beta-Ga2O3 (space group C2/m) by LDA -> unit-cell parameter a 12.15 Å, unit cell dimension b 3.023 Å, c-axis lattice parameter 5.764 Å, ρ_calc 6.053 g/cc, mean NN distance 1.851 Å, β (conventional cell) 103.8 deg [measured: a = 4.982, c = 13.433 Å (298 K, on the paper's own axes), density = 5.96 g/cm³ (β)]
IrLaSi3(1 0 0) (space group I4mm, no. 107), 4.3-Å-thick slab by PBE -> DOS within ~0.2 eV of E_F 0.654 states/eV per atom
TaW2MoSe8 (space group Pmm2), neutral W interstitial, 24-atom cell by r²SCAN+rVV10 (remark: doubtful: the cells may differ in a second way, such as a distortion that only some of them made, so their differences needn't come from the stated change) -> largest atomic shift in the host crystal 1.001 Å
BInP2(11-20) (space group P3m1, no. 156), 5.5-Å-thick slab by r²SCAN+SOC -> workfunction 5.1 eV
Li2AlGaI8 (space group I-42m) by PBE+D3(BJ) -> ρ_calc 4.606 g/cc, mean NN distance 2.680 Å, unit-cell parameter a 6.187 Å, c-axis lattice parameter 21.20 Å, average bond length from Ga to its 4 closest atoms 2.732 Å, average bond length from Al to its 4 closest atoms 2.625 Å
zinc-blende GeSi(1 1 0), H-passivated thin film, t = 9.8 Å by PBE -> ionization potential 4.5 eV
CrHfN3Ti (space group I4mm, no. 107) by PET-OMat-S (machine-learned potential) -> formation enthalpy -1.3 eV per atom
MoTaW2(0 1 0) (space group Cmm2, no. 35), 9.0-Å-thick slab by EAM (force field) -> γ_surf 2.3 J m⁻²
AlCu2GaS4 (space group P-3m1, no. 164), neutral aluminum-site vacancy (V_{Al}), supercell size: 32 atoms, reference: pure elements by PBE+D3(BJ) (remark: doubtful: it includes the strain energy of another functional's geometry) -> formation enthalpy 5.4 eV
MgZn3Te4 (space group P-43m) by PBE -> calculated width of the largest electronic gap close to E_F 1.237 eV, calculated electronic gap between occupied and empty levels 1.237 eV [measured: MgZn3Te4 (alloy, F-43m): band gap = 2.4 eV (UV-vis-NIR transmittance)]
Ge3Si3N8 (space group R3), S substituting for N (next to 2 Ge and 1 Si), 1 in 16 by r²SCAN+D3(BJ) -> calculated width of the largest electronic gap close to E_F 1.813 eV, calculated electronic gap between occupied and empty levels 0.000 eV
rutile O2V (space group P42/mnm, no. 136), hafnium dopant on a vanadium site (Hf_{V}), sublattice concentration 1/8 by PBE -> DOS within ~0.4 eV of E_F 0.458 states/eV per atom, electron spin polarization in an energy window around E_F 87.79 %, total spin moment per cell 7 Bohr magnetons, maximum local spin moment 0.921 Bohr magnetons